DFT results

r²SCAN run on ScInO3 [R32, no. 155] (remark: doubtful) finished: harmonic average of the effective mass of holes over crystal directions = 1.429 mₑ
GGA-PBE run on CdZnSeTe [P3m1] finished: lowest optical phonon frequency at Γ (imaginary shown as negative) = 31.23 1/cm
revPBE+D3(BJ) run on Bi2Te3 [R-3m] finished: theoretical smallest valence-to-conduction band gap at the same k-point = 0.252 eV; vs expt.: smallest direct gap 0.18 eV
LAK run on NiBrI, two-dimensional crystal finished: maximum local spin moment = 1.454 μB
HSE06+D4 run on SrCaO2 [R-3m, no. 166], -1.2% uniaxial strain along [0001] finished: theoretical smallest valence-to-conduction band gap at the same k-point = 5.190 eV
HSE run on joegoldsteinite (MnCr2S4) (remark: not the ground state) finished: maximum local spin moment = 4.437 μB; vs expt.: ordered moment 4.7 μB (for Mn, at 4.2 K, by neutron diffraction)
GGA-PBEsol run on TiMo [R-3m, no. 166] finished: density of states within about 0.2 eV of the Fermi energy = 1.235 states/eV per atom, mean magnitude of the group velocity on the Fermi surface = 4.198 10⁵ m/s, energy relative to the C2/m phase = 96.64 meV/atom
B3PW91 run on InAlP2 [P-4m2, no. 115], -3% uniaxial strain along [001], other dimensions held finished: theoretical smallest valence-to-conduction band gap at the same k-point = 2.971 eV; vs expt.: Al0.5In0.5P (alloy, F-43m): smallest direct gap 2.61 eV (film, 6e+17 carriers per cm³, p-type cladding layer in laser structure, photoreflectance)
LDA (VWN) run on CaCd2As2 [P-3m1, no. 164], -0.5% biaxial strain in the (0001) plane (remark: doubtful: the gap is so narrow that the bands may be crossed or inverted) finished: theoretical smallest valence-to-conduction band gap at the same k-point = 0.025 eV
GGA-PBEsol run on Fe2GeSi [P-6m2], +3% biaxial strain in the (0001) plane finished: theoretical electronic band gap = 0.00 eV
GGA-PBE run on NbRu3O8 [Cmmm, no. 65], +1% biaxial strain in the (100) plane finished: density of states within about 0.4 eV of the Fermi energy = 0.553 states/eV per atom, total energy per atom referenced to zero strain = 3.411 meV/atom, avg. in-plane stress (+ = tension) = 4.850 GPa
GGA-PBEsol run on AuAg3In2 [P-6m2], +3.6% biaxial strain in the (0001) plane finished: out-of-plane strain normal to (0001) = -1.812 %